AuSr2P [Fm-3m, cubic] was studied in PET-OMat-S (machine-learned potential) (remark: without LO-TO splitting), where its highest Γ-point phonon frequency equals 138 1/cm.
In experiments on Mo2B (I4/mcm), the volume is 12.15 Å³/atom (diffraction). Within MS-PBEl, dimolybdenum boride (Mo2B) [P-31m, trigonal] is found to have a V/N of 13.0 Å³ per atom.
CsRbCaCl4 [I4mm] (-2.4% biaxial strain in the (001) plane) was studied in AM05, where its calculated E_g (direct) equals 5.244 eV.
CuBS2 [I-42d, tetragonal] was studied in GGA-PBEsol (remark: without LO-TO splitting), where its highest Γ-point phonon frequency equals 659 1/cm.
SnNi [P63/mmc, hexagonal] was studied in SCAN, where its DOS within ~0.2 eV of E_F equals 0.492 states/eV per atom and its avg. Fermi velocity v_F equals 7.321 10⁵ m/s.
CaMg2Sb2 [P-3m1] was studied in HSE, where its calculated E_gap equals 1.35 eV.
Within optB88-vdW, Zn3PbS4 [P-43m, cubic] is found to have a m_h* (harmonic average over directions) of 0.875 m_0.
Within LDA, Cu2ScMg [P4/mmm, tetragonal] is found to have a DOS within ~0.2 eV of E_F of 0.549 states/eV per atom and an avg. Fermi velocity v_F of 5.585 10⁵ m/s.